DFT results

rhombohedral Li₄MnNp₃Se₈ (space group R3̄m, rhombohedral); DFT (r2SCAN); DOS at the Fermi level (SOC included): 0.17 per eV per atom
rhombohedral ordered NaI₀.₅Cl₀.₅ (space group R3̄m, rhombohedral); r²SCAN+rVV10; basal-plane hole effective mass: 1.1 m₀
tetragonal Hf₂PdZn₂ (space group P4/mbm, tetragonal); DFT (r2SCAN); shortest Zn–Zn distance: 2.46 Å; minimum palladium–zinc bond distance d_min: 2.62 Å; minimum hafnium–zinc bond distance d_min: 2.69 Å
tetragonal CuAu₄Zn₃ (space group I4/mmm, tetragonal); DFT (r2SCAN); Drude plasma frequency: 9.04 eV; rms Fermi velocity ⟨v_F²⟩^(1/2): 13.7 ×10⁵ m/s; ρ0λ product: 8.40 ×10⁻¹⁶ Ω m²; plasma frequency along the direction where it is lowest: 8.94 eV; ħω_p (max): 9.09 eV; ρλ along the most favorable axis: 8.31 ×10⁻¹⁶ Ω m²
monoclinic Hf₂Ti₄Ge₃C₃ (space group C2/c, monoclinic); DFT (r2SCAN); partial DOS of Hf 5d states at EF per eV and Hf atom: 0.47; partial DOS of Ti 3d states at EF per eV and Ti atom: 0.71; partial DOS of Ge 4s states at EF per eV and Ge atom: 0.019; partial DOS of Ge 4p states at EF per eV and Ge atom: 0.21; partial DOS of C 2p states at EF per eV and C atom: 0.049
tetragonal Ra₂NdCu₂NbO₈ (space group P4/mmm, tetragonal); hybrid DFT (HSE06) (remark: 4f moments left out); magnitude of the largest Cu magnetic moment within atomic spheres: 0.68 μB
CuInHfSeS2 (space group Cmcm); DFT (r2SCAN); mh* along a: 0.35 m₀; hole effective mass along c: 0.75 m₀; b-axis hole effective mass: 29 m₀
HgAlTeBr (space group P3m1); r²SCAN+rVV10; minimum aluminum–bromine bond distance d_min: 2.25 Å; minimum aluminum–tellurium bond distance d_min: 2.65 Å; minimum mercury–bromine bond distance d_min: 3.68 Å
monoclinic Rb₃LaAc₂O₆ (space group C2/m, monoclinic); DFT (r2SCAN); E_form: -2.77 eV per atom
orthorhombic Ba₄As₂O (space group Cmce, orthorhombic); r²SCAN+rVV10; volume: 32.5 Å³/atom
triclinic C₂₅H₂₈O₄ (space group P1, triclinic); r²SCAN+rVV10; C11: 17.9 GPa; C12: 10.8 GPa; C13: 8.7 GPa; C22: 28.0 GPa; C23: 5.6 GPa; C33: 27.1 GPa
KAgAmTe3 (space group Cmcm); r²SCAN+rVV10; volume: 32.6 Å³/atom
IrCuAu (space group P4/nmm); DFT (r2SCAN); partial DOS of Ir 5d states at EF per eV and Ir atom: 0.61; partial DOS of Cu 3d states at EF per eV and Cu atom: 0.15; partial DOS of Au 5d states at EF per eV and Au atom: 0.071
Na2MgPb (space group P63/mmc); DFT (r2SCAN); volume: 28.5 Å³/atom [expt.: volume = 28.75 Å³/atom (293 K, diffraction)]
rhombohedral Mn₃Cr₃Se₈ (space group R3̄m, rhombohedral); DFT (r2SCAN); D(EF): 0.18 per eV per atom
hexagonal Nb₂MnSi₃ (space group P6₃/mmc, hexagonal); DFT (r2SCAN); Drude plasma frequency: 2.53 eV; rms Fermi velocity ⟨v_F²⟩^(1/2): 3.09 ×10⁵ m/s; ρ0λ product: 26.0 ×10⁻¹⁶ Ω m²; plasma frequency along the direction where it is lowest: 2.45 eV; ħω_p (max): 2.57 eV; ρλ along the most favorable axis: 24.5 ×10⁻¹⁶ Ω m²
orthorhombic CsTl₂MgCl₅ (space group Immm, orthorhombic); r²SCAN+rVV10; volume: 30.0 Å³/atom
Fe3(PO4)2·8H2O (space group C2/m); r²SCAN+U+rVV10; bulk modulus: 50 GPa
monoclinic CaMnCl₄ (space group P2/m, monoclinic); hybrid DFT (HSE06); calculated direct band gap: 5.14 eV
monoclinic ZnIn₈Sn₂ (space group C2/m, monoclinic); DFT (r2SCAN); D(EF): 0.39 per eV per atom
orthorhombic Pt₂InGe (space group Pbcm, orthorhombic); DFT (r2SCAN); volume: 18.4 Å³/atom
monoclinic KBePaS₄ (space group P2₁/m, monoclinic); DFT (r2SCAN); E_form: -1.60 eV per atom
orthorhombic CaMg₂Sn₃ (space group Cmmm, orthorhombic); DFT (r2SCAN); worst-axis ρ0λ: 17.5 ×10⁻¹⁶ Ω m²
tetragonal BiPd₂O₄ (space group I4₁/a, tetragonal); DFT (r2SCAN); DOS at the Fermi level (SOC included): 0.49 per eV per atom